First-principles data

* CdO (cadmium oxide) (Fm-3m, No. 225): PET-OMat-S (machine-learned potential) atomic volume 13.7 Å3/atom; vs lab value: volume 12.95 Å³/atom (diffraction)
* ordered K₀.₈Na₀.₂Cl (I4/m, No. 87), under 4 GPa: PBE atomic volume 26.0 Å3/atom
* Pd₄GePb (P-6m2, No. 187): PBEsol atomic volume 16.1 Å3/atom
* yttrium indium nitride (YInN₂) (P4/nmm, No. 129), +0.75% equibiaxial strain in (001): PBE atomic volume 14.1 Å3/atom